Calculated properties

r2SCAN gives IrIn₆ [P4/mmm] ((001) plane strained biaxially by -3%, remaining dimensions unchanged) an avg. NN distance r_NN of 2.844 Å, a smallest first-neighbour distance of indium of 2.722 Å and a maximum first-shell bond length around indium of 3.296 Å.
HSE06 predicts that Cd₄SSe₂Te [P4̄m2] has a theoretical band gap of 1.3 eV.
HISS predicts that TiZrGe [Pmm2] has a theoretical band gap of 0.0 eV.
rev-vdW-DF2 predicts that fluorite-type SrCl₂ [Fm3̄m] (-1.6% [110] uniaxial strain) has a volume of 28 Å^3/atom. Measurements on unstrained SrCl2 (Fm-3m) find a volume of 28.23 Å³/atom (diffraction).
HSE06 gives ZnCd3SSe2Te [Cm] (+2% uniaxial strain along [010]) a theoretical band gap of 1.4 eV.
revM11 predicts that half-Heusler HfPdSn (biaxial ε_∥ = -1.2%, (111) plane) has a theoretical band gap of 4.1 eV.
r2SCAN predicts that HfCoNiSi₃ [R3m] (biaxial ε_∥ = +1%, (0001) plane) (remark: without LO-TO splitting) has a highest phonon wavenumber at q = 0 (without LO–TO splitting) of 341 cm^-1.
PBEsol predicts that Bi₂Sb₄O₈Se [P1̄] has a CBM effective mass of 0.57 mₑ.
optB88-vdW predicts that MgHfIrZn [F4̄3m] (remark: without LO-TO splitting) has a highest phonon wavenumber at q = 0 (without LO–TO splitting) of 271 cm^-1.
r2SCAN predicts that Pb₄SnS₃Se₂ [Imm2] (biaxial ε_∥ = -1%, (100) plane) has a maximum first-shell bond length around selenium of 3.083 Å and a strain perpendicular to the (100) plane of 0.753 %.
rev-vdW-DF2 gives ZrNbN2 [P4/mmm] (remark: doubtful: the cell and its end members may not have kept one structure) an energy of mixing ΔE_mix (reference states: ZrN and NbN, both in space group Fm3̄m) of 13.85 meV per atom.
HSE06 gives 6H-SiC [P63mc] (+0.5% biaxial strain in the (10-10) plane) a theoretical min. direct gap of 4.140 eV. In experiments on unstrained SiC (3C, F-43m), the smallest direct gap is 5.8 eV (X5v-X1c critical point transition, assigned with band calculation, reflectivity).